Simulation summary

With r²SCAN+rVV10, we obtain for a two-dimensional crystal of rhombohedral In2ZrI6 (R-3, #148) (1 layer) a mean distance to the nearest neighbour of 2.974 Å, a height between the outermost atoms of 3.321 Å and a lattice constant a of 8.009 Å.
With PBEsol, we obtain for a neutral Pd interstitial in BaPdSn3 (I4mm) (25-atom cell) a density of states within about 0.4 eV of the Fermi level of 0.327 states/eV per atom.
Calculations on a sheet of Te2Se (P63mc) (4 layers) with r²SCAN+D3(BJ) yield a mean distance to the nearest neighbour of 2.896 Å, a height between the outermost atoms of 22.53 Å and a mean spacing of the layers of 6.356 Å.
Calculations on tetragonal ScNi2Zn (P4/mmm, #123) with PBEsol (remark: doubtful) yield a mean Fermi velocity of 4.289 10⁵ m/s.
Calculations on a neutral Hf-on-Mo antisite in Hf5MoN6 (P-6m2) (48-atom cell) with PBEsol yield a density of states within about 0.4 eV of the Fermi level of 0.333 states/eV per atom.
Calculations on orthorhombic NiSn4Sb5 (Fmmm, #69) with r2SCAN yield a lattice constant a of 5.990 Å, a lattice constant b of 6.023 Å, a lattice constant c of 29.81 Å, a density of 7.056 g/cm³, a mean distance to the nearest neighbour of 2.850 Å and a mean distance from Ni to its 6 nearest neighbours of 2.848 Å.
Calculations on monoclinic PbMgSnSe3 (C2, #5) with PBEsol (remark: doubtful: it relaxed to a cell whose proportions differ from the given one's by over 8%) yield a volume of 25.2 Å³/atom.
With PBEsol, we obtain for the (110) surface of Ta2NbRu3 (P4/mmm) (8.6 Å film) (remark: doubtful) a density of states within about 0.2 eV of the Fermi level of 0.617 states/eV per atom.
Calculations on the (100) surface plane of monoclinic KLiZnTe2 (C2/m, #12) (6.0 Å film) with SCAN+rVV10 (remark: doubtful: it includes the strain energy of another functional's geometry) yield a surface energy of 0.35 J/m2.
With MACE-MPA-0 (machine-learned potential), we obtain for a neutral Ca vacancy in CaTiNbIr2 (I-4m2) (25-atom cell, from the pure elements) a formation energy of 2.99 eV.
Calculations on the (010) surface plane of orthorhombic Mn2Fe3Al3 (Immm, #71) (7.9 Å film) with HSE06 yield a calculated band gap of 0.00 eV.
Calculations on triclinic Ga2Sc3InN6 (P1, #1) with PET-OMat-S (machine-learned potential) yield a shear modulus (Hill average) of 53.87 GPa, a Young's modulus (Hill average) of 142.9 GPa, a highest zone-centre vibration of the computed cell of 604.8 cm⁻¹, an energy of mixing from GaIn2N3 and GaSc2N3 in the Imm2 structure of 2.013 meV/atom, a Poisson's ratio (Hill average) of 0.327 and a longitudinal speed of sound in a polycrystal of 6.662 km/s.
With HSE06, we obtain for tin replacing gallium (next to 4 As) in orthorhombic ordered GaP0.375As0.375Sb0.25 (Amm2, #38) (1 in 16) a calculated widest gap near the Fermi level of 0.713 eV and a calculated gap between filled and empty levels of 0.000 eV.
Calculations on a slab cut parallel to the (0001) plane of CoPd (about 8 Å thick ({111} on the underlying cubic axes)) with HSE06 yield a calculated band gap of 0.00 eV.
Calculations on tungsten replacing tantalum in tetragonal Ta4AlSi (I422, #97) (1 in 16) with BEEF-vdW yield a density of states within about 0.4 eV of the Fermi level of 0.625 states/eV per atom.
With PBEsol, we obtain for the (110) surface plane of tetragonal VCo8 (I4/mmm, #139) (5.2 Å film) (remark: doubtful) a work function of 4.81 eV.
Calculations on the (100) surface of Ba2Sr3Pd (Immm) (11.0 Å film) with rMS-RPBEl yield a work function of 2.35 eV.
With HSE06, we obtain for the neutral nitrogen interstitial in tetragonal LaPd4P2 (P42/mnm, #136) (28-atom cell, from the pure elements) (remark: doubtful: it includes the strain energy of another functional's geometry) a formation energy of 0.49 eV.
With r2SCAN, we obtain for a neutral palladium vacancy defect (site 5 of 5) in tetragonal CoPd12In3 (P4/mmm, #123) (32-atom cell, from the pure elements) (remark: doubtful: it includes the strain energy of another functional's geometry) a formation energy of 0.89 eV.
Calculations on the (11-20) surface plane of rhombohedral ordered Cd0.25Zn0.75S (R3m, #160) (9.6 Å film) with HISS yield a calculated band gap of 3.71 eV. As measured, Cd0.25Zn0.75S (alloy, P63mc) has a band gap of 3.2 eV (film, optical absorption).
With PET-OMat-S+D3(BJ) (machine-learned potential), we obtain for the (001) surface plane of orthorhombic ScAgSe2 (P212121, #19) (13.1 Å film) a surface energy of 0.71 J/m2.
Calculations on the (10-10) surface plane of hexagonal LuCuAl (P-62m, #189) (12.1 Å film) with HSE06 yield a calculated band gap of 0.00 eV.
Calculations on monoclinic Be3SeS2 (C2/m, #12) with LDA yield a mean electron effective mass of 0.52 m_e.
Calculations on ScHfCuGa (F-43m) with MACE-MPA-0 (machine-learned potential) yield a bulk modulus of 95 GPa.